When V2SeP (space group P-6m2) is calculated with GGA-PBE, the N(E) within ~0.2 eV of E_F is 0.662 states/eV per atom and the Fermi velocity averaged over the Fermi surface is 2.991 10⁵ m/s. We ran PBE+U on Sr2IrMnO6 (space group P2_1/c) and found that its average volume per atom is 13.1 Å³ per atom. When HfNb2N3 (space group P-3m1) is calculated with GGA-PBEsol, the N(E) within ~0.2 eV of E_F is 0.415 states/eV per atom. We ran r²SCAN on IrNiGeSi (space group Pmc21) and found that its N(E) within ~0.2 eV of E_F is 0.305 states/eV per atom. We ran GGA-PBE on B3 AlP (ε_[110] = +2.4%, uniaxial) and found that its average volume per atom is 21.1 Å³ per atom. We ran HSE06@PBE on rhombohedral BiAlO3 (space group R3c) and found that its calculated E_gap is 3.99 eV. When SiSn (space group R3m) (-1.5% biaxial strain parallel to (0001), zero out-of-plane strain) is calculated with GGA-PBEsol (remark: doubtful), the strain energy E_s is 5.199 meV/atom. When TaAsI (space group P-6m2) is calculated with r2SCAN+D3(BJ), the density is 8.912 g/cm³, the average distance from each atom to its closest neighbor is 2.686 angstrom, the length of lattice vector a is 3.609 angstrom, the c-axis length is 25.30 angstrom and the average distance from the As site to its first coordination shell is 2.649 angstrom. When RuPd (space group P4/mmm) is calculated with GGA-PBE, the ΔH_f is 0.28 eV per atom. When SnBi (space group P6_3/mmc) is calculated with PET-OMat-S (machine-learned potential), the ΔH_f is 0.09 eV per atom. We ran PBE+D3(BJ) on Mo2Se3Te (space group P3m1) (-0.75% uniaxial strain along [0001]) and found that its length of lattice vector a is 3.333 angstrom, its c-axis length is 12.87 angstrom, its density is 7.461 g/cm³, its average distance from each atom to its closest neighbor is 2.562 angstrom, its shortest Te–neighbor distance in the first coordination shell is 2.702 angstrom and its largest Te–ligand distance in the first coordination shell is 2.702 angstrom. When Zn2SbI (space group P-6m2) (at 0.5 GPa) is calculated with WC, the N(E_F) is 0.325 states/eV per atom and the Fermi velocity averaged over the Fermi surface is 7.138 10⁵ m/s. When InGaPAs (space group P-4m2) (+1.5% equibiaxial strain in (001)) is calculated with GGA-PBEsol, the strain perpendicular to the (001) plane is -1.518 %. When BaSr2Ti3O9 (space group P-3m1) (+0.5% equibiaxial strain in (0001)) is calculated with r²SCAN (remark: doubtful), the direction-averaged hole mass m_h (harmonic mean) is 1.173 m₀. We ran r²SCAN on MgScInC (space group P-6m2) and found that its ΔH_f is -0.28 eV per atom. When SrHfMoO6 (space group F-43m) is calculated with GGA-PBE, the static k value is 532.0. When Fe2Co4InSb (space group R-3m) (strained +4.5% in shear between [11-20] and [1-100]) is calculated with GGA-PBE (remark: doubtful), the N(E) within ~0.2 eV of E_F is 0.701 states/eV per atom and the near-E_F spin polarization is -49.55 %. When Ta5Ti2C6Si (space group R3m) is calculated with SCAN (remark: doubtful: it includes the strain energy of another functional's geometry), the ΔH_f is -0.68 eV per atom. When CdZnSe2 (space group P3m1) is calculated with PET-OMat-S (machine-learned potential), the ΔH_f is -0.64 eV per atom. As measured, TiO2 (phase not stated) has a density of 4.25 g/cm³ (theoretical density). We ran GGA-PBE on TiO2 (space group P4_2/nmc) and found that its density is 4.334 g/cm³, its average distance from each atom to its closest neighbor is 1.896 angstrom, its length of lattice vector a is 3.394 angstrom, its c-axis length is 5.312 angstrom and its ⟨d⟩ from the Ti site to its 4 NNs is 1.896 angstrom. When MgZnSn2O6 (space group R3) (+1.5% equibiaxial strain in (0001)) is calculated with GGA-PBEsol, the conduction-band effective mass is 0.23 m₀. When LaAg5 (space group P6/mmm) is calculated with AM05 (remark: without LO-TO splitting), the highest Γ-point phonon frequency is 219 cm^-1. We ran SevenNet-l3i5 (machine-learned potential) on rutile GeO2 (space group P42/mnm) (-0.8% uniaxial strain along [100]) and found that its lowest zone-centre optic mode frequency (negative when imaginary) is 154.6 cm^-1. When a sheet of TiGePTe2 is calculated with PET-OMat-S (machine-learned potential), the lowest zone-centre optic mode frequency (negative when imaginary) is 10.24 cm^-1. In experiments on unstrained As2O5 (P212121), the volume is 12.07 Å³/atom (diffraction). We ran MACE-MPA-0 (machine-learned potential) on As2O5 (space group Fdd2) (-2.4% equibiaxial strain in (100)) and found that its average volume per atom is 16.3 Å³ per atom. We ran GGA-PBEsol on MoCo9 (space group P-6m2) (-1.6% equibiaxial strain in (0001)) and found that its strain perpendicular to the (0001) plane is 1.000 %. We ran GGA-PBE on Ga2AlN3 (space group Cm) and found that its shortest N–neighbor distance in the first coordination shell is 1.911 angstrom and its largest N–ligand distance in the first coordination shell is 1.987 angstrom. Measurements on MnSbSe2I (C2/m) find a volume of 27.15 Å³/atom (153 K, diffraction). When MnSbSe2I (space group C2/m) (opposite spins on successive (001) layers) is calculated with GGA-PBEsol, the average volume per atom is 25.5 Å³ per atom. We ran PBE+U on CdMnO2 (space group C2/m) (-0.8% uniaxial strain along [100]) and found that its average volume per atom is 12.3 Å³ per atom. We ran GGA-PBEsol on Mn5Co4Pt (space group P4/mmm) and found that its ΔH_f is -0.02 eV per atom. We ran PET-MAD-S 1.6 (machine-learned potential) on ScYN2 (space group P4/mmm) and found that its G_H is 135.8 GPa, its modulus of elasticity (Hill average) is 318.2 GPa, its single-crystal elastic constant C11 is 338.7 GPa, its single-crystal elastic constant C12 is 74.99 GPa, its single-crystal elastic constant C13 is 70.04 GPa and its single-crystal elastic constant C33 is 346.9 GPa. When Ga4Al2P3As3 (space group P3m1) ([11-20] axis strained by +1%, remaining dimensions unchanged) is calculated with GGA-PBEsol, the conduction-band effective mass is 0.11 m₀.